Simulation summary

[GGA-PBEsol] ordered HgTe0.25Se0.75 (space group P-43m): density ρ = 8.013 g cm⁻³, mean nearest-neighbor separation = 2.685 angstrom, lattice parameter along the a axis = 6.230 angstrom, mean bond length at the Te site for 4-fold coordination = 2.780 angstrom, mean bond length at the Se site for 4-fold coordination = 2.671 angstrom
[BEEF-vdW] ZnAl3 (space group P-6m2): near-Fermi-level density of states (DOS, window half-width ≈ 0.2 eV) = 0.427 states/eV per atom, ⟨vF⟩ = 10.45 10⁵ m/s, direction-averaged ωp = 10.80 eV, in-plane Drude plasma frequency = 10.71 eV, intraband plasma energy for polarisation parallel to the c axis = 10.97 eV, direction-averaged ρλ = 5.827 10⁻¹⁶ Ω m²
[MACE-MPA-0 (machine-learned potential)] NbAgNi4 (space group F-43m): modulus of rigidity (Hill average) = 91.73 GPa, Hill Young's modulus EH = 239.9 GPa, c11 = 308.8 GPa, c12 = 157.3 GPa, c44 = 104.3 GPa, maximum phonon frequency at Γ (simulation cell) = 324.7 cm^-1
[sX-LDA] GaAlNP (space group R3m), at 2 gigapascals: calculated band gap = 0.00 eV
[PBEsol0] Ca3Al2O6 (space group I4/mmm), at 6 gigapascals: volume = 10.8 Å^3/atom; vs measured: Ca3Al2O6 (Pm-3m) at ambient pressure: volume = 13.43 Å³/atom (diffraction)
[GGA-PBEsol] Ti4ZnC2S (space group P-6m2), on the lattice of V4ZnC2S: calculated band gap = 0.00 eV
[GGA-PBEsol] Ti3Ru2Ga (space group P4/mmm), lattice parameters set to Ti3Fe2Ga values (remark: without LO-TO splitting): top zone-centre optical mode = 356 cm^-1
[r²SCAN] Pb5SnS4Se2 (space group P-3m1): lowest optical phonon frequency at Γ (imaginary shown as negative) = -49.01 cm^-1